Simulation summary

Within PET-MAD-S 1.6 (machine-learned potential), Fr2LuAgBr6 in Fm-3m is found to have a formation energy from the elements of -1.88 eV/atom.
Within SevenNet-0 (machine-learned potential), ordered Mg0.5Cd0.5O in I-42d, tetragonal is found to have a polycrystalline shear modulus in the Voigt-Reuss-Hill approximation of 31.33 GPa, an E_VRH of 85.34 GPa, a ΔE (vs. R-3m phase) of 2.09 meV/atom, a Poisson's ratio (Voigt–Reuss–Hill average) of 0.362, an aggregate compressional wave velocity V_P of 5.472 km s⁻¹ and a v_t (polycrystal) of 2.546 km s⁻¹.
orthorhombic tridymite (SiO2) in C2221, orthorhombic (+1.6% uniaxial strain along [100]) was studied in PBEsol, where its volume per atom equals 15.6 A^3/atom. In the lab, unstrained SiO2 (C2221) shows a volume of 15.08 Å³/atom (diffraction).
Within BLYP, K3In2Br5 in I4/mmm, tetragonal (remark: without LO-TO splitting) is found to have a maximum zone-center phonon frequency (no LO-TO splitting) of 133 cm⁻¹.
TiNbIn in I4mm, tetragonal was studied in r2SCAN, where its formation energy from the elements equals -0.09 eV/atom.
Within MACE-MPA-0 (machine-learned potential), ZrTiPd in P4/nmm, tetragonal (-0.8% biaxial strain in the (001) plane) (remark: without LO-TO splitting) is found to have a maximum zone-center phonon frequency (no LO-TO splitting) of 277 cm⁻¹.
Within PBE0, Si2GeSn in Fmm2 is found to have a volume per atom of 25.3 A^3/atom.
Within PBEsol, γ-FeSi2 (+1.2% biaxial strain in the (001) plane) (remark: without LO-TO splitting) is found to have a maximum zone-center phonon frequency (no LO-TO splitting) of 328 cm⁻¹.
Within r2SCAN, MgYScNi2 in I-4m2 (remark: without LO-TO splitting) is found to have a maximum zone-center phonon frequency (no LO-TO splitting) of 335 cm⁻¹.
NaAg5Po2F2 in I4/mmm, tetragonal was studied in r2SCAN, where its ρ_calc equals 8.240 g cm⁻³, its ⟨d_NN⟩ equals 2.483 Å, its cell length a equals 6.727 Å, its lattice parameter c equals 9.070 Å, its average distance d_avg from Na to the 2 nearest atoms equals 2.091 Å and its average distance d_avg from Ag to the 2 nearest atoms equals 2.397 Å.
Zn2Hg2SeS2Te in Pm, monoclinic was studied in Stillinger-Weber (force field), where its bulk elastic modulus equals 70 GPa.
Rb2LiAlF6 in P-3m1 (-3% biaxial strain in the (11-20) plane, other dimensions held) was studied in r2SCAN, where its strain energy per atom equals 7.622 meV/atom and its mean in-plane stress (negative in compression) equals -3.044 GPa.
Al4N3As in Pmm2, orthorhombic was studied in SCAN, where its DOS within ~0.2 eV of E_F equals 0.100 states/eV per atom.
ordered Cs0.2K0.8F in C2/m, monoclinic was studied in r2SCAN, where its max. Γ phonon freq. (computed cell) equals 263.2 cm⁻¹.
Within optB88-vdW, Sr2Pb4Te5S in C2/m is found to have a conduction-band effective mass of 0.20 m0.
ordered W0.4Mo0.6N in P-6m2, hexagonal was studied in TM, where its DOS within ~0.2 eV of E_F equals 0.568 states/eV per atom.
BaLa in Cmmm, orthorhombic was studied in r2SCAN, where its volume per atom equals 47.8 A^3/atom.
Within PBEsol, YNi6P4 in P-6m2, hexagonal is found to have a formation energy from the elements of -0.79 eV/atom.
Within HSE06, Lu4C2SSe in P-6m2 is found to have a formation energy from the elements of -1.41 eV/atom.
Within PET-MAD-S 1.6 (machine-learned potential), Ti2WCu6 in P6/mmm, hexagonal is found to have a volume per atom of 13.0 A^3/atom.
Within MGGAC, ZrTeS4 in P2/m, monoclinic is found to have a theoretical E_g^dir of 1.411 eV.
RbScSnBr6 in P312, trigonal was studied in MACE-MPA-0 (machine-learned potential), where its frequency of the lowest Γ-point optical mode (negative values denote imaginary frequencies) equals 17.35 cm⁻¹.
Within HSE06, La3ZnAl3Si2 in P-62m is found to have a DOS within ~0.2 eV of E_F of 0.286 states/eV per atom.
Y2InSi in Amm2, orthorhombic was studied in PET-OMAD-S (machine-learned potential) (remark: without LO-TO splitting), where its maximum zone-center phonon frequency (no LO-TO splitting) equals 276 cm⁻¹.